{"compound": "Pt₇Mo", "space_group": "P6̄m2, #187", "method": "DFT-PBEsol", "second-order elastic constant C33 [GPa]": 420.1, "second-order elastic constant C44 [GPa]": 52.30, "Poisson's ratio (Voigt–Reuss–Hill average)": 0.375, "polycrystalline longitudinal sound velocity [km s⁻¹]": 4.441, "transverse elastic wave velocity in the polycrystal [km s⁻¹]": 1.987, "ΘD (elastic) [K]": 270.3}
{"compound": "Zn₂Au₂Ba₃P₄", "space_group": "P3̄m1, #164", "system": "(0001) biaxial strain, ε = -3%", "method": "optPBE-vdW", "calculated band gap [eV]": 0.00}
{"compound": "coesite (SiO₂)", "method": "PET-MAD-S 1.6 (machine-learned potential)", "average volume per atom [A^3/atom]": 11.5, "measured": "volume = 12.71 Å³/atom (diffraction)"}
{"compound": "Ag₃CoTi₄", "space_group": "P4/mmm, #123", "method": "DFT (LDA)", "net spin moment [μ_B/atom]": 0.00}
{"compound": "Al₂Cu₂AgRh₃", "space_group": "Pmmm, #47", "method": "AM05", "N(E) within ~0.2 eV of EF [states/eV per atom]": 0.365}
{"compound": "Cu₃BeTe₄", "space_group": "P4̄3m, #215", "method": "DFT-PBEsol", "remark": "without LO-TO splitting", "highest-frequency Γ mode without LO–TO splitting [1/cm]": 464}
{"compound": "AuAg₇Ca₂P₄", "space_group": "Pm, #6", "system": "(001) biaxial strain, ε = +2.4%", "method": "DFT-PBEsol", "N(E) within ~0.4 eV of EF [states/eV per atom]": 0.182, "ΔE vs. the undeformed cell [meV atom⁻¹]": 8.789, "average in-plane stress (σxx + σyy)/2 (tensile > 0) [GPa]": 3.204}
{"compound": "KZrS2", "space_group": "R-3m", "method": "DFT (LDA)", "average volume per atom [A^3/atom]": 21.1}